Simulation summary

| crystal | space group | case | expt. | theory | remark | result |
|---|---|---|---|---|---|---|
| rock-salt HfB | Fm-3m | - | - | vdW-DF-cx | - | DOS near EF (about ±0.2 eV) 0.540 states/eV per atom; mean Fermi speed 6.896 10⁵ m/s |
| ordered Sc0.25Ga0.25Al0.5N | Pm | - | - | HSE | - | calculated Eg (direct) 4.503 eV |
| HfZrO4 | P-4m2 | - | - | r2SCAN0 | - | calculated bandgap energy 7.06 eV |
| YTaO4 (yttrium orthotantalate) | P-4m2 | - | YTaO4 (phase not stated): optical gap = 5.0 eV (luminescence excitation spectrum) | HSEsol | - | calculated bandgap energy 3.84 eV |
| CsCl-type CsBr | Pm-3m | - | shear modulus = 8.6 GPa, Young's modulus = 22.7 GPa (polycrystal, 260 K, Hill average computed from single-crystal elastic constants), C11 = 30.63 GPa (CsCl type, single crystal, 298 K, adiabatic), C12 = 7.8 GPa (single crystal, 298 K, adiabatic), C44 = 7.521 GPa (300 K), Poisson's ratio = 0.27 | PET-MAD-S 1.6 (machine-learned potential) | - | shear modulus (VRH average) 9.85 GPa; isotropic Young's modulus in the Voigt–Reuss–Hill (VRH) scheme 23.80 GPa; C11 29.67 GPa; C12 5.51 GPa; C44 8.60 GPa; Voigt-Reuss-Hill Poisson ratio ν_VRH 0.208 |
| Ca3AsCl3 | Pm-3m | - | - | PET-OMat-S+D3(BJ) (machine-learned potential) | - | heat of formation -2.21 eV atom⁻¹ |
| Mn3Co3Sn2 | P4mm | - | - | GGA-PBEsol | not the ground state | volume 13.1 Å³/atom |
| HfPtS4 | P2/m | [100] axis strained uniaxially by +2% | - | MACE-MPA-0+D3(BJ) (machine-learned potential) | without LO-TO splitting | maximum zone-center phonon frequency (no LO-TO splitting) 338 cm⁻¹ |
| alpha-calcium difluoride | - | [110] axis strained uniaxially by +0.75% | - | PBE+D3(BJ) | - | energy difference ΔE with respect to the unstrained lattice 0.155 meV per atom; applied uniaxial stress (σ > 0 for tension) 0.683 GPa |
| B1 beryllium telluride | - | - | BeTe (F-43m): density = 5.09 g/cm³ | GGA-PBEsol | - | ρ 6.080 g cm⁻³; average nearest-neighbor distance ⟨dNN⟩ 2.652 angstrom; unit cell dimension a 5.304 angstrom; shortest Be–X distance (X any atom) 2.652 angstrom |
| ordered HfTe0.5Se0.5S | - | sheet | - | rSCAN | - | CBM depth below vacuum 4.98 eV |
| Fe4Co3Pt | Cmmm | [010] axis strained uniaxially by -1% | - | GGA-PBEsol | - | unit cell dimension a 6.447 angstrom; lattice parameter b 7.619 angstrom; c 3.787 angstrom; ρ 10.63 g cm⁻³; average nearest-neighbor distance ⟨dNN⟩ 2.442 angstrom; distance from iron to the closest atom in its first coordination shell 2.394 angstrom |
| ordered W0.5Mo0.5O3 | Pm | -2% (001) biaxial strain | - | rev-vdW-DF2 | - | unit cell dimension a 3.765 angstrom; lattice parameter b 3.665 angstrom; c 7.528 angstrom; ρ 6.169 g cm⁻³; average nearest-neighbor distance ⟨dNN⟩ 1.784 angstrom; distance from molybdenum to the closest atom in its first coordination shell 1.677 angstrom |
| ordered NiGe0.5Si0.5 | P2_1/m | - | - | GGA-PBEsol | - | unit cell dimension a 5.229 angstrom; lattice parameter b 3.371 angstrom; c 5.664 angstrom; ρ 7.256 g cm⁻³; average nearest-neighbor distance ⟨dNN⟩ 2.292 angstrom; conventional unit cell angle β 90.10 ° |
| ordered In0.5Ga0.5Se | R3m | biaxially strained by +2% in the (0001) plane, cell otherwise fixed | - | PBE+D3(BJ) | without LO-TO splitting | maximum zone-center phonon frequency (no LO-TO splitting) 258 cm⁻¹ |
| LaNbO4 (lanthanum orthoniobate) | Pmn2_1 | - | LaNbO4 (C2/c): optical gap = 4.35 eV (from a fit that allows for excitons, at an unstated temperature, by diffuse reflectance, on a powder) | GGA-PBE | - | calculated Eg (direct) 2.818 eV |